{"compound": "BaHg2Tl7", "space_group": "P4/mmm, No. 123", "method": "r2SCAN+rVV10", "mean atomic volume [Å^3/atom]": 29.2}
{"compound": "Na2SnO2", "space_group": "P21/c", "method": "HSE06 hybrid DFT", "calculated band gap [eV]": 2.41}
{"compound": "CoMnO4", "space_group": "Cmmm, No. 65", "method": "r2SCAN meta-GGA", "heat of formation [eV per atom]": -1.53}
{"compound": "lead(II) tellurite", "space_group": "P21/c, No. 14", "method": "r2SCAN meta-GGA", "net magnetic moment μ [μB/atom]": 0.00}
{"compound": "Li3SbS3", "space_group": "R3m", "method": "r2SCAN meta-GGA", "clamped-ion dielectric permittivity ε(∞)": 4.93, "min. optical phonon freq. (Γ point) [cm⁻¹]": 120, "highest optical phonon frequency for q → 0 including the nonanalytic term [cm⁻¹]": 442, "average frequency ω_avg of the polar lattice vibrations [cm⁻¹]": 233}
{"compound": "ZrRuBi", "space_group": "F-43m, No. 216", "method": "PBEsol with the coupling to phonons", "electronic specific heat coefficient γ [mJ/(mol K²)]": 16.60}
{"compound": "GeSi2O6", "space_group": "P31, No. 144", "method": "r2SCAN meta-GGA", "clamped-ion dielectric permittivity ε(∞)": 2.55, "min. optical phonon freq. (Γ point) [cm⁻¹]": 88, "highest optical phonon frequency for q → 0 including the nonanalytic term [cm⁻¹]": 1188}
{"compound": "ZnGeP2", "space_group": "Pmc21", "experiment": "ZnGeP2 (I-42d): volume = 20.05 Å³/atom (diffraction)", "method": "r2SCAN meta-GGA", "mean atomic volume [Å^3/atom]": 19.9}
{"compound": "RhZn2", "space_group": "Cmcm, No. 63", "method": "DFT (PBEsol)", "density [g cm⁻³]": 9.75, "total density of states (TDOS) at EF [per eV per atom]": 0.22}
{"compound": "PdAg2H2", "space_group": "P-3m1, No. 164", "method": "r2SCAN meta-GGA", "formation energy ΔEcp relative to the most competing phases [meV/atom]": 72, "total density of states (TDOS) at EF [per eV per atom]": 0.16}
{"compound": "CsRh2As2", "space_group": "I4/mmm, No. 139", "method": "DFT (PBEsol)", "electrical resistivity of a square nanowire 8 nm wide at room temperature [μΩ-cm]": 34.1}
{"compound": "NaLi2InP2", "space_group": "I-42d", "method": "r2SCAN meta-GGA", "net magnetic moment μ [μB/atom]": 0.00}
{"compound": "KPd3Bi4", "space_group": "P-3m1, No. 164", "method": "DFT (PBEsol)", "heat of formation [eV per atom]": -0.31}
{"compound": "SrAcAlO4", "space_group": "I4mm", "method": "r2SCAN meta-GGA", "remark": "without LO-TO splitting", "highest-frequency Γ mode without LO–TO splitting [cm⁻¹]": 614}
{"compound": "LuInGa2O6", "space_group": "P-1, No. 2", "method": "DD-r2SCANH with spin-orbit coupling", "calculated band gap [eV]": 5.24}
{"compound": "CsVTeO6", "space_group": "C2, No. 5", "method": "r2SCAN meta-GGA", "low-frequency dielectric constant": 27.9}
{"compound": "K4Zr3Se14", "space_group": "C2/c, No. 15", "method": "r2SCAN+rVV10", "heat of formation [eV per atom]": -1.16}
{"compound": "MgIr8", "space_group": "I4/mmm, No. 139", "method": "DFT (PBEsol)", "heat of formation [eV per atom]": -0.02}
{"compound": "TlBiMo2O8", "space_group": "I222, No. 23", "method": "r2SCAN meta-GGA", "minimum CB to CB+1 separation ΔE_min around the CBM [eV]": 0.10, "smallest energy separation to the next band among states near the valence band maximum [eV]": 0.32, "energy of the lowest opposite-spin conduction state above the conduction band minimum [eV]": 0.00, "depth of the highest opposite-spin valence state below the valence band maximum [eV]": 0.00}
{"compound": "Co3Ge7", "space_group": "Im-3m, No. 229", "method": "r2SCAN meta-GGA", "net magnetic moment μ [μB/atom]": 0.00}
{"compound": "ScHfAsTe2", "space_group": "R3m, No. 160", "method": "r2SCAN meta-GGA", "electrical resistivity due to phonon scattering at room temperature along the least resistive direction [μΩ-cm]": 55.10, "electrical resistivity anisotropy ratio (max/min)": 2.66, "r2SCAN electron-phonon resistivity at 77 K in the Ziman approximation [μΩ-cm]": 11.46, "r2SCAN relative temperature coefficient of the electron-phonon resistivity, d(ln ρ)/dT, at room temperature [% per K]": 0.36, "Drude momentum relaxation time at room temperature calculated with r²SCAN [fs]": 14.4, "plasma energy ħω_p (r2SCAN) [eV]": 2.21}
{"compound": "lithium fluoride", "space_group": "P4/mmm, No. 123", "experiment": "LiF (Fm-3m): cohesive energy = 854.33 kJ/mol (standard enthalpy of atomisation at 298 K); LiF (phase not stated): density = 2.64 g/cm³ (single crystal, 4 K)", "method": "r2SCAN meta-GGA", "density [g cm⁻³]": 1.71, "formation energy ΔEcp relative to the most competing phases [meV/atom]": 54, "cohesive energy (E_coh) [eV per atom]": 4.35}
{"compound": "Na2TlAgBr4", "space_group": "P4/mmm, No. 123", "method": "r2SCAN meta-GGA", "remark": "without LO-TO splitting", "highest-frequency Γ mode without LO–TO splitting [cm⁻¹]": 121}
{"compound": "TiBCl", "space_group": "P-3m1", "system": "wavelength: 633, thickness: 10", "method": "DFT (PBEsol)", "minimum principal-axis plasma energy ħω_p,min [eV]": 0.27, "power reflection coefficient at 633 nm [%]": 30, "plasmonic quality factor −ε1/ε2 at 633 nm": 0.00, "CIE L*": 65, "colour coordinate a*": -3, "b*": 5}